Computed values

When a 2D sheet of GeBiSbTe4 (P21/m) (1 monolayer) is calculated with rev-vdW-DF2, the mean nearest-neighbour distance is 2.983 Å, the geometric thickness (center to center of the outermost atoms) is 11.01 Å, the unit-cell parameter a is 4.299 Å and the cell parameter along the b axis is 7.459 Å.

We ran DFT (PBE) on the (100) surface of Ga2AlAs3 (I-4m2) (6.1 Å film) and found that its mean nearest-neighbour distance is 2.481 Å, its height difference between the highest and lowest nuclei in the film is 4.564 Å and its shortest interatomic distance is 2.457 Å.

When a Cu dopant on a Ru site (Cu_Ru) (site 2 of 2) in NbRu3 (P4/mmm) (-1.6% biaxial strain in the (001) plane, 1/24 doping) is calculated with PET-OMat-S (machine-learned potential), the ΔE_sub is 0.11 eV.

We ran DFT (PBEsol) on a W dopant on a Hf site (W_Hf) (next to 2 C and 4 N) in Hf3C2N (I4/mmm) (sublattice concentration 1/15) and found that its unit-cell parameter a is 3.226 Å, its length of lattice vector c is 13.65 Å, its average of the 6 shortest interatomic distances from the doping site is 2.268 Å and its change in average atomic volume is -1.107 %.

We ran MACE-MPA-0 (machine-learned potential) on Cd4S2SeTe (R3m) and found that its bulk modulus B is 42 GPa.

We ran PET-OMat-S (machine-learned potential) on VSnS4 (P2/m) (remark: doubtful: it includes the strain energy of another functional's geometry) and found that its formation energy per atom is -0.50 eV atom⁻¹.

We ran PET-OMat-S (machine-learned potential) on an ordered Si0.5Ge0.5(0001) slab (R-3m) (H-capped slab of thickness 12.8 Å) and found that its excess energy per unit surface area vs. the bulk and free H2 molecules is 0.209 J/m^2.

When a NbSiC2(10-10) slab (P63mc) (11.0 Å thin film) is calculated with r2SCAN+rVV10 (remark: doubtful: it includes the strain energy of another functional's geometry), the E_surf is 1.78 J/m^2.

When a neutral Zn vacancy (V_Zn) in ordered Mg0.75Zn0.25Se (R-3m) (32-atom cell, μ_i = μ_i(pure element)) is calculated with DFT (PBEsol), the formation energy is 2.39 eV.

We ran r2SCAN+rVV10 on an ordered PtGe0.5Si0.5(010) slab (P21/m) (7.3 Å thin film) and found that its average DOS within approximately ±0.2 eV of the Fermi level is 0.352 states/eV per atom.

When a hexagonal close-packed rhenium(11-20) slab (9.7 Å thin film) is calculated with PET-OMAD-S (machine-learned potential), the E_surf is 3.46 J/m^2.

When Ti2CN (Pmmn) is calculated with r2SCAN meta-GGA, the average DOS within approximately ±0.4 eV of the Fermi level is 0.287 states/eV per atom.

We ran DFT (PBE) on As substituting for Se in a sheet of GeSSe (1 in 12) (remark: doubtful) and found that its ΔE_sub is 1.18 eV.

We ran WC on a Cd dopant on an Al site (Cd_Al) (site 2 of 3) in ordered Nb0.5Ta0.5Al3 (Cmmm) (sublattice concentration 1/24) and found that its average DOS within approximately ±0.4 eV of the Fermi level is 0.214 states/eV per atom.

When a Cu dopant on a Cd site (Cu_Cd) in MgCdZnO3 (Imm2) (sublattice concentration 1/5) is calculated with PBE+D3(BJ), the total spin moment per cell is 1 μB and the maximum local spin moment is 0.709 μB.

We ran HSE06@PBE on a neutral O vacancy (V_O) (site 1 of 2) in In2GaAlO6 (R3) (40-atom supercell) and found that its computed largest eigenvalue gap in the neighborhood of the Fermi level is 2.115 eV and its computed energy gap between occupied and unoccupied states is 2.115 eV.

We ran DFT (PBE) on F substituting for O (4-fold site) in Ba2LaNbO6 (C2/m) (8.33% F) and found that its unit-cell parameter a is 10.79 Å, its cell parameter along the b axis is 6.139 Å, its length of lattice vector c is 6.247 Å, its mean separation between the doped site and its nearest neighbour (NN) is 2.350 Å and its change in average atomic volume is 1.286 %.

We ran r2SCAN meta-GGA on a 2D sheet of CdI2-type platinum dioxide (thickness of 2 layers) and found that its VBM depth below vacuum is 7.28 eV.

When LaPtIn (P-62m) is calculated with r2SCAN meta-GGA, the average DOS within approximately ±0.4 eV of the Fermi level is 0.646 states/eV per atom.

When an InGaAlAs3(10-10) slab (P63mc) (7.1 Å thin film) is calculated with HSE06@PBE, the VBM depth below vacuum is 5.27 eV.

We ran PBE+D3 on BiSbSeTe2 (Cm) and found that its computed VBM–CBM gap is 0.15 eV.

We ran rVV10 on a Hf dopant on a Sc site (Hf_Sc) in ScTaMo4 (F-43m) (sublattice concentration 1/4) (remark: doubtful: it includes the strain energy of another functional's geometry) and found that its ΔE_sub is -0.42 eV.

When a (001) slab of YNbO4 (yttrium niobate) (P2/c) (10.5 Å thin film) is calculated with DFT-LDA, the E_vac − E_CBM is 3.87 eV.

We ran PBE0@PBE on a 2D sheet of InBr (indium(I) bromide) (Cmcm) (thickness of 3 layers) and found that its E_vac − E_CBM is 2.68 eV.

When the (010) surface of YSc2N3 (C2/m) (4.9 Å film) is calculated with PET-OMat-S (machine-learned potential), the E_surf is 2.41 J/m^2.

We ran DFT (PBEsol) on a CaCoNiAs2(100) slab (I-4m2) (8.0 Å thin film) and found that its average DOS within approximately ±0.2 eV of the Fermi level is 0.658 states/eV per atom, its spin polarisation near the Fermi level is -2.95 % and its maximum local spin moment is 0.292 μB.

We ran DFT (PBE) on a Ga2AlPAs2(010) slab (Imm2) (18.0 Å thin film) and found that its VBM depth below vacuum is 5.12 eV.

When a 2D sheet of β-indium monoselenide (1 monolayer) is calculated with PBE+D3(BJ), the E_vac − E_CBM is 4.37 eV. Measurements on InSe (layered, R3m) find an electron affinity of 4.45 eV (few layers).

When a sheet of HfSeS (Cm) (1 layer) is calculated with PBE+D3(BJ), the cleaving energy is 0.40 J/m^2.

We ran DFT (PBE) on Ti3NbSi4 (Pmmm) and found that its atomic volume is 15.1 Å³/atom.

We ran r2SCAN meta-GGA on the (001) surface of diamond-cubic Ge (Fd-3m) (4.3 Å film, hydrogen-capped) and found that its computed minimum direct band gap is 2.630 eV.

When a neutral In vacancy in ScInAl2O6 (R3) (40-atom cell, from the pure elements) is calculated with SevenNet-0 (machine-learned potential), the formation energy is 7.15 eV.